First-principles data

| Compound | Space group | System | Theory | Remark | Theoretical Eg (direct) [eV] | experiment |
|---|---|---|---|---|---|---|
| orthorhombic GeS | Pnma | - | vdW-DF2 | - | 1.67 | smallest direct gap 1.6 eV (single crystal, room-temperature absorption) |
| orthorhombic LaRhO3 (lanthanum rhodate) | Pnma | - | r2SCAN+rVV10 | - | 0.86 | band gap 1.35 eV |
| orthorhombic TiOCl (titanium(III) oxychloride) | Pmmn | - | HSEsol | - | 2.14 | band gap 2.0 eV (orthorhombic FeOCl type, optical spectroscopy) |
| α-tin monosulfide | - | - | DFT-PBEsol | - | 0.66 | smallest direct gap 1.3 eV (orthorhombic, bulk) |
| monoclinic TeCl4 (tellurium tetrachloride) | C2/c | - | BLYP | it relaxed far from the starting structure | 3.24 | - |
| NdScO3 | Pnma | - | r2SCAN0 | 4f levels left out | 7.33 | NdScO3 (Pnma): optical gap 5.52 eV (extrapolated as a direct edge, at an unstated temperature, by spectroscopic ellipsometry, on a film) |
| hexagonal cadmium selenide | - | geometry optimized at the r²SCAN+rVV10 level | QSGW | - | 2.33 | band gap 1.73 eV (bulk) |
| powellite (calcium molybdate) | - | - | HSEsol | - | 5.03 | band gap 3.87 eV (powder, optical band gap) |
| stephanite (Ag5S4Sb) | - | - | HSE06, corrected for spin-orbit coupling | - | 1.58 | band gap 1.62 eV (stephanite, powder, diffuse reflectance spectroscopy) |
| pyrochlore yttrium dititanate | - | - | DFT (LDA) | - | 2.87 | - |
| hexagonal CaZnOS (calcium zinc oxysulfide) | P6_3mc | r2SCAN-optimized structure | an optimally tuned hybrid with spin-orbit coupling | - | 4.92 | band gap 3.7 eV (hexagonal) |
| Bi3(TeO6)(BO3) | P63 | on the r2SCAN structure | QSGW | - | 5.64 | - |